Simulation summary

According to OFR2, Rh3Sc (No. 194) has an E_form of -0.56 eV/atom. Experiment gives Rh3Sc (Pm-3m) a formation enthalpy of -206.8 kJ/mol (powder, direct synthesis calorimetry).
According to DFT (PBEsol), layered hexagonal MoMgN2 (+3% biaxial strain in the (0001) plane) has an atomic volume of 10.0 A^3/atom. Experiment gives unstrained MoMgN2 (P63/mmc) a volume of 9.68 Å³/atom (298 K, diffraction).
At the DFT (PBEsol) level, ordered Ga0.75Al0.25P0.75Sb0.25 (No. 160) (remark: without LO-TO splitting) shows a highest Γ-point phonon frequency of 435 cm-1.
At the v2-sregTM level, SnIn2S5 (No. 1) shows an electron band mass of 0.31 m₀.
According to PBEsol+D3(BJ), Cd6Se2TeS3 (P1) (remark: doubtful: it includes the strain energy of another functional's geometry) has an E_form of -0.52 eV/atom.
At the r2SCAN+rVV10 level, CdSbP (P3m1) (remark: doubtful) shows a Fermi velocity averaged over the Fermi surface of 8.599 10⁵ m/s.
According to HSE06 hybrid DFT, ScLuSe2 (No. 166) (remark: doubtful: it includes the strain energy of another functional's geometry) has an E_form of -1.73 eV/atom.
According to r2SCAN meta-GGA, AgMgRbTe2 (No. 119) (-1% uniaxial strain along [001]) has an average transverse strain of 0.206 %.